Simulation summary

TaWO<sub>4</sub> [P-42<sub>1</sub>m, No. 113] by GGA-PBEsol => atomic volume 11 Å³/atom
HCrO2 [Pm] by GGA-PBEsol => atomic volume 8 Å³/atom; vs lab value: HCrO2 (Pmn21): volume = 7.70 Å³/atom (diffraction)
rhombohedral cesium tribromogermanate [R3m, No. 160] by PET-OMAD-S (machine-learned potential) => atomic volume 34 Å³/atom
SnSi7Ge8 [P-4m2], at 4 GPa by GFN1-xTB (tight binding) => atomic volume 23 Å³/atom
β-quartz silicon(IV) oxide by RPBE => atomic volume 14 Å³/atom; vs lab value: volume = 13.23 Å³/atom (diffraction)
CrLi<sub>3</sub>Rb<sub>2</sub>O<sub>4</sub> [Ibam, No. 72] by PBE+U => atomic volume 14 Å³/atom
SnAlCr<sub>4</sub>C<sub>2</sub> [P-6m2, No. 187] by GGA-PBEsol => atomic volume 12 Å³/atom
ZnO [P63/mmc] by DFT-LDA => atomic volume 13 Å³/atom; vs lab value: ZnO (P63mc): volume = 11.90 Å³/atom (293 K, diffraction)
Zr<sub>2</sub>HfSiO<sub>8</sub> [Pmm2, No. 25] by SevenNet-0+D3(BJ) (machine-learned potential) => atomic volume 11 Å³/atom
Mg3ZnO4 [Pm-3m], -4.5% uniaxial strain along [111] by GGA-PBE => atomic volume 9 Å³/atom
Zn<sub>2</sub>BNbAs<sub>4</sub> [I-4, No. 82] by GGA-PBEsol => atomic volume 20 Å³/atom
NaBaCeSbO6 [F-43m], -1.5% uniaxial strain along [111] by SevenNet-l3i5+D3(BJ) (machine-learned potential) => atomic volume 15 Å³/atom
IrMn<sub>3</sub>O [P-4m2, No. 115] by GGA-PBE => atomic volume 12 Å³/atom
MoNb<sub>3</sub>N<sub>4</sub> [Pmm2, No. 25] by r²SCAN => atomic volume 11 Å³/atom
MoSTe [F-43m, No. 216] by GGA-PBE => atomic volume 23 Å³/atom
rock salt lead monotelluride [Fm-3m, No. 225], -2.4% axial strain in the [001] direction by GGA-PBEsol => atomic volume 32 Å³/atom; vs lab value: unstrained PbTe (Fm-3m): volume = 33.61 Å³/atom (298 K, diffraction)
NaCl-type cadmium(II) selenide by optB88-vdW => atomic volume 24 Å³/atom; vs lab value: CdSe (P63mc): volume = 28.05 Å³/atom (diffraction)
copper selenophosphate (Cu<sub>3</sub>PSe<sub>4</sub>) [Pmn2<sub>1</sub>, No. 31], ε<sub>biax</sub> = -0.5% in the (100) plane by PET-OMAD-S (machine-learned potential) => atomic volume 20 Å³/atom; vs lab value: unstrained Cu3PSe4 (Pmn21): volume = 20.39 Å³/atom (diffraction)
Ta<sub>4</sub>Fe<sub>3</sub>O<sub>13</sub> [Cm, No. 8] by PBE+U => atomic volume 15 Å³/atom
ordered Ge<sub>0.125</sub>Si<sub>0.875</sub> [Pm, No. 6] by GGA-PBEsol => atomic volume 20 Å³/atom
cubic tungsten monocarbide, ε<sub>biax</sub> = -1% in the (110) plane by MACE-MPA-0 (machine-learned potential) => atomic volume 10 Å³/atom; vs lab value: unstrained WC (P-6m2): volume = 10.38 Å³/atom (300 K, diffraction)
AlBSb<sub>2</sub> [P3m1, No. 156] by PBE+D3 => atomic volume 24 Å³/atom
Sn<sub>3</sub>InCo<sub>2</sub>Sm<sub>2</sub> [Cmcm, No. 63] by GGA-PBE => atomic volume 22 Å³/atom
WTiO<sub>5</sub> [Pmn2<sub>1</sub>, No. 31] by PET-MAD-S 1.6 (machine-learned potential) => atomic volume 13 Å³/atom
In<sub>4</sub>CuAu [I422, No. 97] by WC => atomic volume 21 Å³/atom
ordered AlP<sub>0.5</sub>As<sub>0.5</sub> [R3m, No. 160] by r²SCAN => atomic volume 22 Å³/atom
zinc-blende HgSe [F-43m] by DFT-LDA => atomic volume 28 Å³/atom; vs lab value: volume = 27.98 Å³/atom (diffraction)
Al<sub>2</sub>GaIn<sub>3</sub>N<sub>6</sub> [P3m1, No. 156] by GGA-PBEsol => atomic volume 13 Å³/atom
ZnSnF6 [Pm] by GGA-PBE => atomic volume 14 Å³/atom; vs lab value: ZnSnF6 (R-3): volume = 13.55 Å³/atom (diffraction)
SiCO<sub>4</sub> [P2, No. 3], ε<sub>biax</sub> = -1.2% in the (010) plane by CHGNet 0.3.0 (machine-learned potential) => atomic volume 10 Å³/atom
Ti<sub>2</sub>SnSrSe<sub>6</sub> [P4/mmm, No. 123], 3 GPa by GGA-PBE => atomic volume 24 Å³/atom
ordered Ga<sub>0.5</sub>Al<sub>0.5</sub>P [R3m, No. 160], 0.5 GPa by GGA-PBE => atomic volume 21 Å³/atom